Calculated properties

| crystal | symmetry | case | method | remark | result | observed |
|---|---|---|---|---|---|---|
| CN2Nb2Ti | P-3m1, no. 164 | - | MACE-MPA-0 (machine-learned potential) | - | C44 172.3 GPa; VRH Poisson's ratio 0.301; longitudinal sound velocity vl (polycrystalline) 8.182 km s⁻¹; polycrystalline transverse sound velocity 4.368 km s⁻¹; Debye temperature (elastic) 661.3 K | - |
| Ga4P2AsSb | R3m | on the lattice of In4P2AsSb | MACE-MPA-0 (machine-learned potential) | - | C44 22.69 GPa; VRH Poisson's ratio 0.013; longitudinal sound velocity vl (polycrystalline) 3.530 km s⁻¹; polycrystalline transverse sound velocity 2.479 km s⁻¹; Debye temperature (elastic) 259.0 K | - |
| lead germanide (PbGe2) | P-3m1, no. 164 | - | PET-OMAD-S (machine-learned potential) | - | C44 17.90 GPa; VRH Poisson's ratio 0.308; longitudinal sound velocity vl (polycrystalline) 3.265 km s⁻¹; polycrystalline transverse sound velocity 1.718 km s⁻¹; Debye temperature (elastic) 187.1 K | - |
| L12 Al3Y | - | - | GGA-PBEsol | - | C44 67.47 GPa; VRH Poisson's ratio 0.182; longitudinal sound velocity vl (polycrystalline) 6.705 km s⁻¹; polycrystalline transverse sound velocity 4.181 km s⁻¹; Debye temperature (elastic) 515.9 K | - |
| beta-N4Si3 | - | P63 starting geometry | PET-OMAD-S (machine-learned potential) | - | C44 83.70 GPa; relative total energy (P63/m phase taken as zero) 0.00 meV per atom | C44 108 GPa (single crystal, Brillouin scattering) |
| CHfNW | R3m, no. 160 | - | PET-OMat-S (machine-learned potential) | - | C44 180.0 GPa; VRH Poisson's ratio 0.278; longitudinal sound velocity vl (polycrystalline) 5.878 km s⁻¹; polycrystalline transverse sound velocity 3.260 km s⁻¹; Debye temperature (elastic) 483.1 K | - |
| cobalt iron nitride (CoFeN2) | P-4m2, no. 115 | - | PET-OMat-S (machine-learned potential) | - | C44 54.91 GPa; VRH Poisson's ratio 0.412; longitudinal sound velocity vl (polycrystalline) 7.205 km s⁻¹; polycrystalline transverse sound velocity 2.789 km s⁻¹; Debye temperature (elastic) 444.3 K | - |
| ordered Na0.75Li0.25S | P-3m1, no. 164 | - | PET-MAD-S 1.6+D3(BJ) (machine-learned potential) | doubtful: the cell is unstable against strain in DFT | C44 10.35 GPa; VRH Poisson's ratio 0.313; longitudinal sound velocity vl (polycrystalline) 4.886 km s⁻¹; polycrystalline transverse sound velocity 2.550 km s⁻¹; Debye temperature (elastic) 313.7 K | - |
| SScSeTl | R3m, no. 160 | - | SevenNet-l3i5 (machine-learned potential) | - | C44 20.87 GPa; VRH Poisson's ratio 0.278; longitudinal sound velocity vl (polycrystalline) 3.500 km s⁻¹; polycrystalline transverse sound velocity 1.942 km s⁻¹; Debye temperature (elastic) 219.9 K | - |
| ordered AgTa0.5Nb0.5O3 | R3, no. 146 | - | MACE-MPA-0 (machine-learned potential) | - | C44 29.55 GPa; VRH Poisson's ratio 0.357; longitudinal sound velocity vl (polycrystalline) 4.784 km s⁻¹; polycrystalline transverse sound velocity 2.256 km s⁻¹; Debye temperature (elastic) 324.2 K | - |
| Mn2Fe3PtNi4 | P4mm | - | MACE-MPA-0 (machine-learned potential) | - | C44 114.1 GPa; VRH Poisson's ratio 0.292; longitudinal sound velocity vl (polycrystalline) 5.017 km s⁻¹; polycrystalline transverse sound velocity 2.719 km s⁻¹; Debye temperature (elastic) 390.6 K | - |
| layered CoLiO2 | R-3m, no. 166 | - | MACE-MPA-0 (machine-learned potential) | - | C44 37.23 GPa; VRH Poisson's ratio 0.313; longitudinal sound velocity vl (polycrystalline) 6.916 km s⁻¹; polycrystalline transverse sound velocity 3.605 km s⁻¹; Debye temperature (elastic) 588.5 K | Poisson's ratio 0.24 (pulse-echo ultrasound), longitudinal speed of sound 6.96 km/s (roughly, at 95% of full density, by pulse-echo ultrasound, on a textured polycrystal), transverse speed of sound 4.09 km/s (roughly, at 95% of full density, by pulse-echo ultrasound, on a textured polycrystal) |
| CoPtNi intermetallic | P3m1, no. 156 | - | MACE-MPA-0 (machine-learned potential) | - | C44 87.91 GPa; VRH Poisson's ratio 0.301; longitudinal sound velocity vl (polycrystalline) 5.109 km s⁻¹; polycrystalline transverse sound velocity 2.726 km s⁻¹; Debye temperature (elastic) 386.1 K | - |
| Sc3InAlN5 | R3m | - | PET-OMat-S (machine-learned potential) | - | C44 97.93 GPa; VRH Poisson's ratio 0.256; longitudinal sound velocity vl (polycrystalline) 8.221 km s⁻¹; polycrystalline transverse sound velocity 4.711 km s⁻¹; Debye temperature (elastic) 696.1 K | - |
| ordered Cd0.5Zn0.5S0.875Se0.125 | P3m1, no. 156 | - | PET-OMat-S (machine-learned potential) | - | C44 19.79 GPa | - |
| NiO6P2 | P-31m, no. 162 | - | GGA-PBEsol | not the ground state | C44 87.97 GPa; maximum local spin moment 1.632 Bohr magnetons; VRH Poisson's ratio 0.244; longitudinal sound velocity vl (polycrystalline) 8.939 km s⁻¹; polycrystalline transverse sound velocity 5.204 km s⁻¹; Debye temperature (elastic) 844.5 K | - |
| CuAu-ordered InGaSb2 | P-4m2 | - | vdW-DF | doubtful | C44 25.23 GPa; VRH Poisson's ratio 0.258; empirical Vickers hardness estimate 2.972 GPa; longitudinal sound velocity vl (polycrystalline) 3.476 km s⁻¹; polycrystalline transverse sound velocity 1.986 km s⁻¹; Debye temperature (elastic) 199.7 K | - |
| C2GePb3 | P3m1, no. 156 | - | PET-OMat-S (machine-learned potential) | - | C44 18.79 GPa; VRH Poisson's ratio 0.343; longitudinal sound velocity vl (polycrystalline) 3.037 km s⁻¹; polycrystalline transverse sound velocity 1.486 km s⁻¹; Debye temperature (elastic) 173.6 K | - |
| In8Te4Se3S | P3m1 | - | PET-OMat-S+D3(BJ) (machine-learned potential) | - | C44 9.43 GPa; VRH Poisson's ratio 0.283 | - |
| Fe4CoPd2Ni intermetallic | R3m, no. 160 | - | EAM (force field) | - | C44 44.32 GPa | - |
| AuCoSn2 intermetallic | R3, no. 146 | - | PET-OMat-S (machine-learned potential) | - | C44 37.98 GPa; VRH Poisson's ratio 0.365; longitudinal sound velocity vl (polycrystalline) 3.640 km s⁻¹; polycrystalline transverse sound velocity 1.677 km s⁻¹; Debye temperature (elastic) 206.6 K | - |
| YGa2AlO6 | R3 | - | MACE-MPA-0+D3(BJ) (machine-learned potential) | - | C44 72.41 GPa; VRH Poisson's ratio 0.302; longitudinal sound velocity vl (polycrystalline) 6.987 km s⁻¹; polycrystalline transverse sound velocity 3.721 km s⁻¹; Debye temperature (elastic) 567.9 K | - |
| yttrium scandium aluminum nitride (Y2Sc2AlN5) | R3m, no. 160 | - | SevenNet-l3i5 (machine-learned potential) | - | C44 107.0 GPa | - |
| MgHg2Zn5Te8 | P3m1 | - | PET-MAD-S 1.6 (machine-learned potential) | - | C44 15.48 GPa | - |